Simulation summary

With PBE, we obtain for InGaN2 in Cm a theoretical band gap of 0.4 eV. Experimentally, In0.5Ga0.5N (alloy, wurtzite, P63mc) has a band gap of 1.75 eV (film, 295 K, optical absorption).
Calculations on a (110)-oriented Al2RhRu surface in P4/mmm, #123 (film 6.3 angstroms in thickness) with PBEsol yield a work function of 4.8 eV.
With r2SCAN, we obtain for a W-on-Ti substitution (W(Ti)) in C4Ta3Ti in Pm-3m, #221 (W doping level: 25%) (remark: doubtful) a density of states within about 0.4 eV of the Fermi level of 0.319 states/eV per atom.
Calculations on a Cd-on-Tl substitution (Cd(Tl)) (site 2 of 3) in BiSb5Tl6 in P-4m2, #115 (1-in-12 replacement) with PBE yield a substitution energy of -0.1 eV.
With PBEsol, we obtain for CdO in F-43m a shear modulus (Hill average) of 15.19 GPa, a Young's modulus (Hill average) of 43.48 GPa, an elastic constant C11 of 112.9 GPa, an elastic constant C12 of 101.1 GPa, an elastic constant C44 of 28.07 GPa and a Poisson's ratio (Hill average) of 0.431.
With r2SCAN, we obtain for Zn substituting for In in ScCu2InO4 in P-3m1 (under -1% of biaxial strain in the (0001) plane, 1 in 4) a theoretical widest gap near the Fermi level of 1.519 eV and a theoretical gap between filled and empty levels of 0.000 eV.
With MACE-MPA-0 (machine-learned potential), we obtain for AlGaLa2O6 in C2/m, #12 a volume of 12 Å³ per atom.
Calculations on the (010) surface of InSe in Pnnm (22.2 Å film) with PET-MAD-S 1.6 (machine-learned potential) yield a surface energy of 0.8 J/m².